First-principles data

formula & space group & system & functional & theoretical energy gap [eV] & measured \\
\hline
Pb3SnTi2O9 & P4mm & - & HSE & 2.33 & - \\
W2CrO9 & Cmmm & on the lattice of W2MoO9 & GGA-PBEsol & 0.00 & - \\
LiScS$_{2}$ & P3m1, no. 156 & - & PBE+D3(BJ) & 0.71 & - \\
Hf$_{3}$CN$_{2}$ & P2$_{1}$/m, no. 11 & +1% (001) biaxial strain & BLYP & 0.00 & - \\
gray antimony (Sb) & - & uniaxial strain ∥ [1-100]: -2.25% & r²SCAN & 0.00 & unstrained Sb (amorphous): band gap 0.1 eV \\
TiSn$_{2}$S$_{6}$ & - & sheet, ε$_{biax}$ = +0.75% in plane & GGA-PBE & 0.62 & - \\
cubic BaZrO$_{3}$ & Pm-3m, no. 221 & +1% (111) biaxial strain & GW (G0W0@PBEsol) & 4.55 & unstrained BaZrO3 (cubic perovskite, Pm-3m): band gap 4.76 eV (UV-visible transmittance) \\
BiSbSeTe$_{2}$ & - & sheet, ε$_{biax}$ = +1% in plane & WC & 0.58 & - \\
ordered In$_{0.4}$Ga$_{0.2}$Al$_{0.4}$Sb & Cm, no. 8 & -4.5% (001) biaxial strain & HSE06@PBE & 0.71 & - \\
Al3AsSb2 & P3m1 & +4.5% shear strain between [0001] and [1-100] & r²SCAN+rVV10 & 0.74 & - \\
Ge$_{2}$VSbTe$_{5}$ & P3m1, no. 156 & -2.25% (0001) biaxial strain & LDA & 0.00 & - \\
ordered Hf$_{0.5}$Zr$_{0.25}$Ti$_{0.25}$O$_{2}$ & Cmmm, no. 65 & +2.4% (010) biaxial strain & LDA & 2.45 & - \\
GeSc2Se2Te2 & I-4m2 & -1% biaxial strain in the (001) plane & mBJ & 0.60 & - \\
tetragonal TaNi$_{3}$ & - & - & WC & 0.00 & - \\
gahnite (ZnAl$_{2}$O$_{4}$) & - & -2.4% (001) biaxial strain & HSE06@PBE & 5.87 & - \\
MgSnO$_{2}$ & P4mm, no. 99 & P = 6 GPa & PBEsol+D3 & 1.20 & - \\